First-principles data

| Formula | Symmetry | Case | Functional | Result | measured |
|---|---|---|---|---|---|
| ordered Cd0.6Hg0.4S0.6Se0.4 | R3m | -1% (0001) biaxial strain | GGA-PBE | lattice constant a 4.242 angstrom; lattice parameter c 52.93 angstrom; D_calc 5.994 g/cm³; average nearest-neighbor distance ⟨d_NN⟩ 2.591 angstrom; shortest bond length from S to its first coordination sphere 2.560 angstrom; distance from S to its farthest first-shell neighbor 2.597 angstrom | - |
| HfTa3Se5O3 | Pmm2 | - | GGA-PBEsol | lattice constant a 3.334 angstrom; b 8.920 angstrom; lattice parameter c 7.770 angstrom; D_calc 8.366 g/cm³; average nearest-neighbor distance ⟨d_NN⟩ 2.205 angstrom | - |
| TaMoSe2Te2 | P3m1 | - | rev-vdW-DF2 | lattice constant a 3.489 angstrom; lattice parameter c 13.51 angstrom; D_calc 8.043 g/cm³; average nearest-neighbor distance ⟨d_NN⟩ 2.642 angstrom; shortest bond length from Te to its first coordination sphere 2.735 angstrom; distance from Te to its farthest first-shell neighbor 2.794 angstrom | - |
| WReS4 | P-6m2 | - | rev-vdW-DF2 | lattice constant a 3.181 angstrom; lattice parameter c 12.21 angstrom; D_calc 7.736 g/cm³; average nearest-neighbor distance ⟨d_NN⟩ 2.411 angstrom; shortest bond length from W to its first coordination sphere 2.420 angstrom; distance from W to its farthest first-shell neighbor 2.420 angstrom | - |
| Ag5NiSn2 | Pmmn | +0.8% biaxial strain in the (100) plane | GGA-PBEsol | lattice constant a 4.610 angstrom; b 5.792 angstrom; lattice parameter c 10.36 angstrom; D_calc 10.04 g/cm³; average nearest-neighbor distance ⟨d_NN⟩ 2.808 angstrom; shortest bond length from Ag to its first coordination sphere 2.786 angstrom | - |
| Ag2CuSn | Pm | uniaxial strain ∥ [010]: +1.2% | GGA-PBE | lattice constant a 5.142 angstrom; b 4.726 angstrom; lattice parameter c 5.908 angstrom; D_calc 9.207 g/cm³; average nearest-neighbor distance ⟨d_NN⟩ 2.848 angstrom; shortest bond length from Ag to its first coordination sphere 2.820 angstrom | - |
| ordered Zr0.125Ti0.875Si | Pmmm | - | r²SCAN | lattice constant a 3.679 angstrom; b 7.655 angstrom; lattice parameter c 8.451 angstrom; D_calc 4.542 g/cm³; average nearest-neighbor distance ⟨d_NN⟩ 2.643 angstrom | - |
| delafossite AgInO2 | R-3m | - | GGA-PBEsol | lattice constant a 3.286 angstrom; lattice parameter c 18.82 angstrom; D_calc 7.213 g/cm³; average nearest-neighbor distance ⟨d_NN⟩ 2.090 angstrom | a = 3.276, c = 18.875 Å (3-layer polytype, powder X-ray diffraction) |